RbCdYBrCl5 (P1) was studied in PET-MAD-S 1.6 (machine-learned potential), where its atomic volume equals 34 A^3/atom.
CsCl3 (R-3m) was studied in PBEsol, where its atomic volume equals 31 A^3/atom.
Within PBEsol, AuSnAs (P3m1) is found to have an atomic volume of 21 A^3/atom.
Within PBEsol, CdHg3Zn2Se6 (P1) (remark: doubtful: two programs disagree under PBEsol) is found to have an atomic volume of 26 A^3/atom.
Hg2Zn4TeSSe4 (C2) was studied in PBEsol, where its atomic volume equals 25 A^3/atom.
Within PET-OMAD-S (machine-learned potential), YSnAs2 (P4/mmm) is found to have an atomic volume of 24 A^3/atom.
YNb2Al4 (I4/mmm) was studied in LDA, where its atomic volume equals 18 A^3/atom.
In2Ga2PAs3 (R3m) was studied in PBEsol, where its atomic volume equals 25 A^3/atom.
ScGaAl2N4 (P2/m) was studied in MACE-MPA-0+D3(BJ) (machine-learned potential), where its atomic volume equals 9 A^3/atom.
HgCd4Se2Te3 (R3m) was studied in LDA, where its atomic volume equals 30 A^3/atom.
Na2MoO2S2 (C2/c) was studied in r2SCAN, where its atomic volume equals 21 A^3/atom.
Mn3Ir (Pm-3n) was studied in PBEsol (remark: not the ground state), where its atomic volume equals 12 A^3/atom.
Within SCAN+rVV10, KRbRuO2Cl4 (I-4m2) is found to have an atomic volume of 23 A^3/atom.
In the lab, Cd (P63/mmc) at ambient pressure shows a volume of 21.59 Å³/atom (diffraction). hcp Cd (P63/mmc) (at 6 GPa) was studied in SOGGA (remark: doubtful: the k-mesh, or the interpolation on it, may be too coarse), where its atomic volume equals 19 A^3/atom.
Within r2SCAN, SbSO (I4/mmm) (+2% uniaxial strain along [110]) is found to have an atomic volume of 18 A^3/atom.
YRhTe (F-43m) (-1.6% biaxial strain in the (111) plane) was studied in r2SCAN, where its atomic volume equals 23 A^3/atom.
In3AlN2As2 (C2) was studied in SevenNet-0 (machine-learned potential), where its atomic volume equals 20 A^3/atom.
Within HSE06, Cd2AlNO2 (Cmc21) is found to have an atomic volume of 14 A^3/atom.
epsilon-NiIn was studied in PBEsol, where its atomic volume equals 17 A^3/atom.
When unstrained Pd2B (Pnnm) is measured, the volume is 12.47 Å³/atom (diffraction). Pd2B (Pnnm) (-2.4% biaxial strain in the (100) plane) was studied in r²SCAN-L, where its atomic volume equals 13 A^3/atom.
Experiment gives unstrained VPd2 (Immm) a volume of 14.18 Å³/atom (diffraction). Within PBEsol, VPd2 (Immm) (-2.4% uniaxial strain along [001]) is found to have an atomic volume of 14 A^3/atom.
CsK2InCl6 (R3) (-1% biaxial strain in the (0001) plane) was studied in PET-MAD-S 1.6+D3(BJ) (machine-learned potential), where its atomic volume equals 33 A^3/atom.
Within r²SCAN+rVV10, α-krypton difluoride (at 4 GPa) is found to have an atomic volume of 15 A^3/atom.
Within LAK, ScTaP2 (R-3m) is found to have an atomic volume of 17 A^3/atom.
Within SevenNet-l3i5+D3(BJ) (machine-learned potential), Pb2HfTiO6 (Imm2) (at 8 GPa) is found to have an atomic volume of 13 A^3/atom.
Nb5Si (Cmmm) was studied in vdW-DF3-opt1, where its atomic volume equals 17 A^3/atom.
Ga4P2AsSb (P-4m2) was studied in r2SCAN, where its atomic volume equals 23 A^3/atom.
PbSnSSe (R-3m) was studied in HSE06, where its atomic volume equals 27 A^3/atom.
Al4BAs5 (R3m) was studied in LDA, where its atomic volume equals 21 A^3/atom.
Within PBEsol, ZrTiCoPd (P4mm) (remark: doubtful: it relaxed to a cell whose proportions differ from the given one's by over 8%) is found to have an atomic volume of 15 A^3/atom.
Ta8Zr3Nb (C2/m) was studied in PET-OMAD-S (machine-learned potential), where its atomic volume equals 19 A^3/atom.
BaSr2SnO (P4/mmm) was studied in LDA, where its atomic volume equals 27 A^3/atom.